bismuth mercury oxide Bi2HgO6 (space group #162) by r²SCAN => formation energy -0.71 eV/atom
SbBO3 (space group #161) by r²SCAN => V/N 14.1 Å3/atom
KFeO2 (space group I-42d) by r2SCAN+U => energy of antiparallel relative to parallel spins with identical cell and atomic positions -324.4 meV per magnetic atom, change in E_AFM − E_FM per 1% volume expansion 1.70 meV per magnetic atom, excess volume ΔV/V of the FM configuration over the antiparallel configuration 0.78 %, FM/AFM ratio of local magnetic moment magnitudes 1.03
intermetallic K2BaPt2 (space group #72) by GGA-PBE => calculated direct band gap 1.43 eV
LiBaF3 (space group Pm-3m) by an optimally tuned hybrid (PBE-based) => tuned short-range Hartree–Fock exchange fraction 42.6 %, second central moment of the Wannier function used in the tuning procedure 0.94 Å²
intermetallic Dy5Rh6Sn18 (space group #216) by r²SCAN => formation energy -0.55 eV/atom
lanthanum copper oxide La2CuO4 (space group #64) by r2SCAN+rVV10 => net spin moment 0.00 μ_B/atom
cobalt rhodium selenide CoRh2Se4 (space group #227) by r2SCAN+rVV10 => maximum on-site magnetic moment 2.06 Bohr magnetons, volume magnetization μ_0M 0.00 T, FM stabilisation energy against the most favourable competing order -150 meV per magnetic atom
Hg2SO4 (space group #13) by r2SCAN+rVV10 => K_0 49 GPa
sodium manganese arsenide NaMn2As2 (space group #139) by r²SCAN => mass density 4.72 g/cm^3, cohesive energy of the solid 3.20 eV/atom, D(E_F) 0.183 per eV per atom
lanthanum niobium silicide LaNbSi (space group #129) by r²SCAN => mass density 6.14 g/cm^3, energy relative to competing phases 24 meV/atom, cohesive energy of the solid 5.61 eV/atom, D(E_F) 0.55 per eV per atom
WMn6Ir6 (space group I4/mmm) by r²SCAN => net spin moment 0.00 μ_B/atom
CoPb2TeO6 (space group #148) by r2SCAN+U => calculated direct band gap 2.70 eV
strontium niobium molybdenum oxide Sr2NbMoO6 (space group #123) by r²SCAN => V/N 13.0 Å3/atom
lithium nickel fluoride LiNi2F6 (space group #5) by r2SCAN+U => mass density 4.07 g/cm^3
potassium silver thorium sulfide KAgThS3 (space group #63) by HSE06 => calculated direct band gap 3.42 eV
intermetallic Cs5PtAu3 (space group #63) by HSE06 => calculated direct band gap 1.98 eV
potassium copper telluride KCuTe (space group #194) by HSE06 => calculated direct band gap 1.60 eV
NaGeOsO5 (space group C2/c) by r2SCAN+rVV10 => maximum on-site magnetic moment 1.11 Bohr magnetons, volume magnetization μ_0M 0.00 T, FM stabilisation energy against the most favourable competing order -205 meV per magnetic atom
intermetallic Nb4Al(103) surface (space group #139) by r²SCAN => surface energy σ 2.35 J m⁻²
molybdenum oxide Mo2O5 (space group #15) by r2SCAN+U => mass density 4.21 g/cm^3, energy relative to competing phases 43 meV/atom, D(E_F) 0.04 per eV per atom
intermetallic SrCuSn2 (space group #63) by GGA-PBE => V/N 26.2 Å3/atom; vs lab value: volume = 25.24 Å³/atom (diffraction)
lithium cobalt chloride Li2CoCl4 (space group #65) by PBEsol+DMFT at 600 K => smaller of the magnetic-ion shares of the valence and conduction band edge states in DMFT, taken as 0 when no gap exists or a wide band sets it 53 %, site-averaged persistent magnetic moment μ_Co in DMFT 2.9 Bohr magnetons
strontium calcium molybdenum oxide SrCaMo2O6 (space group #26) by r²SCAN => formation energy -2.61 eV/atom
Heusler ZnCo2Ge by r²SCAN => net spin moment 0.00 μ_B/atom
lithium holmium oxide LiHoO2 (space group #166) by r²SCAN => V/N 12.0 Å3/atom
Nb3CAs (space group #62) by r²SCAN => net spin moment 0.00 μ_B/atom
rhenium osmium nitride Re2Os2N (space group #194) by r²SCAN => elastic shear modulus 236 GPa, Young's modulus E 595 GPa
intermetallic Pr3Zn11 (space group #71) by GGA-PBE => mass density 6.66 g/cm^3, energy relative to competing phases 153 meV/atom, D(E_F) 0.51 per eV per atom
radium manganese oxide Ra2MnO4 (space group #42) by HSE06 => calculated direct band gap 2.00 eV, mass density 8.46 g/cm^3
V2Co3NiSi2 (space group Pn-3m) by r²SCAN => maximum on-site magnetic moment 1.21 Bohr magnetons, volume magnetization μ_0M 0.58 T, Fermi-level spin polarization magnitude 42 %, FM stabilisation energy against the most favourable competing order 66 meV per magnetic atom
iron oxide Fe2O3 (space group #152) by GGA-PBE => V/N 15.8 Å3/atom; vs lab value: Fe2O3 (R-3c): volume = 10.06 Å³/atom (diffraction)